| crystal | symmetry | system | experimental value | theory | remark | result |
|---|---|---|---|---|---|---|
| W2VSi2C5 | P3m1 | - | - | r²SCAN | - | lowest zone-center optical phonon frequency (negative if imaginary) 56.25 cm-1 |
| Ge1 Li2 S2 Se2 Zn1 | C2, #5 | - | - | MS-PBEl | - | mean atomic volume 22 Å3/atom |
| rock-salt SrSe | Fm-3m | - | smallest direct gap = 4.47 eV (NaCl type, single crystal, 2 K, direct gap at X point) | DSH | - | computed smallest direct gap 4.363 eV |
| Al2 Au2 Se3 Te1 | C2, #5 | P = 2 GPa | - | DD-r²SCANH | - | computed bandgap energy 2.2 eV |
| Ga1 In3 S2 Se4 | Cm, #8 | - | - | GGA-PBEsol | - | orientationally averaged electronic relative permittivity εr,∞ 5.587; static refractive index n(0) averaged over directions 2.364 |
| Ag1 Pd1 Zn3 | C2/c, #15 | - | - | r²SCAN+D3(BJ)+SOC | - | mean atomic volume 14 Å3/atom |
| Co2 Ge1 Zn2 | P-3m1, #164 | - | - | HSE | - | mean atomic volume 13 Å3/atom |
| CdZn3SeTeS2 | Amm2 | - | - | Stillinger-Weber (force field) | - | Voigt–Reuss–Hill shear modulus 34.80 GPa; Young's modulus E in the Hill approximation 90.58 GPa; highest Γ-point phonon frequency of the simulation cell 426.1 cm-1; energy of mixing ΔE_mix (reference states: CdZn3SeTe3 and CdZn3SeS3, both in space group Amm2) 5.215 meV per atom; Poisson's ratio (Voigt–Reuss–Hill average) 0.301; longitudinal acoustic velocity (polycrystalline average) 4.944 km s⁻¹ |
| bismuth ferrite | R-3c, #167 | - | BiFeO3 (perovskite): saturation moment per atom = 0.01 μB (in a saturating field, 5 K, weak ferromagnetism of canted antiferromagnet, epitaxial film, SQUID magnetometry) | vdW-DF-cx | - | net magnetization 0.6 μB/atom |
| Ag1 La1 Sr1 Y1 | P4mm, #99 | - | - | PET-OMat-S (machine-learned potential) | - | mean atomic volume 34 Å3/atom |
| Ba4Ca2HfO8 | I4/mmm | - | - | HSE | - | highest Γ-point phonon frequency of the simulation cell 584.1 cm-1 |
| Al3 Ge2 Mg3 Zn1 | P-62m, #189 | - | - | optB88-vdW | - | DOS near EF (about ±0.2 eV) 0.250 states/eV per atom |
| Fe5 Mn1 P1 | P4/mmm, #123 | - | - | r²SCAN | doubtful: it relaxed to a cell whose proportions differ from the given one's by over 8% | ΔEf 0.0 eV/atom |
| Ag1 Rh1 S2 | R3m, #160 | - | - | SOGGA | - | lowest zone-center optical phonon frequency (negative if imaginary) 29.26 cm-1 |
| Hg1 Se1 Te2 Zn2 | Imm2, #44 | +1% strain along [010], no Poisson relaxation | - | r²SCAN | - | strain energy Es 0.743 meV per atom; uniaxial stress σ (positive in tension) 0.822 GPa |
| O8 Si1 Sn6 | F-43m, #216 | P = 10 GPa | O8 Si1 Sn6 (P63mc) at ambient pressure: volume = 18.77 Å³/atom (diffraction) | MS0 | - | mean atomic volume 16 Å3/atom |
| L12 Mn3Ge | Pm-3m, #221 | -1% (001) biaxial strain | unstrained Mn3Ge (Pm-3m): ordered moment = 0.87 μB (powder, for Mn, saturation magnetisation per Mn) | r²SCAN | - | DOS near EF (about ±0.2 eV) 0.602 states/eV per atom; ⟨vF⟩ 2.755 10⁵ m/s; near-EF spin polarization -43.08 %; largest local magnetic moment (spin contribution) 3.223 μ_B; strain energy Es 1.849 meV per atom; half-trace of the in-plane stress tensor (compression negative) -2.142 GPa |
| Ir3 Se8 | R-3, #148 | - | - | r²SCAN | - | DOS near EF (about ±0.4 eV) 0.346 states/eV per atom; Voigt–Reuss–Hill shear modulus 63.39 GPa; Young's modulus E in the Hill approximation 156.1 GPa; elastic stiffness c11 177.2 GPa; elastic stiffness c12 53.96 GPa; elastic stiffness c13 65.02 GPa |
| S7 Se3 Sn3 Ti2 | P3m1, #156 | under uniaxial strain of -0.75% in the [11-20] direction | - | rVV10 | without LO-TO splitting | highest phonon wavenumber at q = 0 (without LO–TO splitting) 343 cm-1 |
| AgGaSiSe4 | I-4 | - | - | r²SCAN | without LO-TO splitting | highest phonon wavenumber at q = 0 (without LO–TO splitting) 408 cm-1 |
| B1 F5 Li1 Na1 | C2/c, #15 | - | - | r²SCAN | doubtful: the cell and its end members may not have kept one structure | energy of mixing ΔE_mix (reference states: Li2BF5 and Na2BF5, both in space group I41/amd) -0.830 meV per atom |
| Cd1 F1 H1 O1 | Pnma, #62 | - | - | HSE06+BSE | - | electron–hole binding energy of the lowest direct excitonic state 0.723 eV; lowest bright exciton energy 3.053 eV; n at 589 nm including e–h interaction 1.719 |
| As3 In4 Sb1 | R3m, #160 | -1.5% (0001) biaxial strain | - | LDA | - | mean atomic volume 29 Å3/atom |
| C1 V2 | P-3m1, #164 | under uniaxial strain of +2% in the [0001] direction | - | HSE12 | - | DOS near EF (about ±0.2 eV) 0.297 states/eV per atom; ⟨vF⟩ 2.868 10⁵ m/s; strain energy Es 6.609 meV per atom; uniaxial stress σ (positive in tension) 9.590 GPa |
| Al2 In3 N1 P4 | R3m, #160 | - | - | SCAN+rVV10 | doubtful: it includes the strain energy of another functional's geometry | ΔEf -0.4 eV/atom |
| As1 Au1 Rb2 | Cmcm, #63 | - | - | HSE | without LO-TO splitting | highest phonon wavenumber at q = 0 (without LO–TO splitting) 205 cm-1 |
| Si1 Ti1 Zr1 | Ima2, #46 | - | - | GGA-PBEsol | - | longitudinal acoustic velocity (polycrystalline average) 6.965 km s⁻¹; transverse sound velocity vt of the polycrystalline aggregate 4.156 km s⁻¹; Debye temperature from elastic constants 531.9 K |
| Cu1 Ga1 Hf2 | Fm-3m, #225 | - | - | r²SCAN | - | λ 0.194; electron mean free path (EMFP) at 300 K 8.268 nm |
| C2 Sb1 Te1 Zr4 | P-6m2, #187 | - | - | rev-vdW-DF2 | - | mean atomic volume 18 Å3/atom |
| In1 Na1 Se2 | P-3m1, #164 | -3% (0001) biaxial strain, out-of-plane dimension fixed | - | GGA-PBEsol | doubtful | static relative permittivity 15 |
| S3 Ta1 Te1 W1 | P3m1, #156 | under uniaxial strain of +1% in the [1-100] direction | - | r²SCAN+D3(BJ) | - | lattice parameter along the a axis 3.357 Å; lattice constant c 12.63 Å; density 7.981 g/cm^3; average nearest-neighbor distance 2.490 Å; minimum first-shell distance around Ta 2.466 Å; longest center-to-vertex distance in the Ta coordination polyhedron 2.480 Å |
| Ge3 In1 Ni4 | Im-3m, #229 | - | - | HSE | without LO-TO splitting | highest phonon wavenumber at q = 0 (without LO–TO splitting) 245 cm-1 |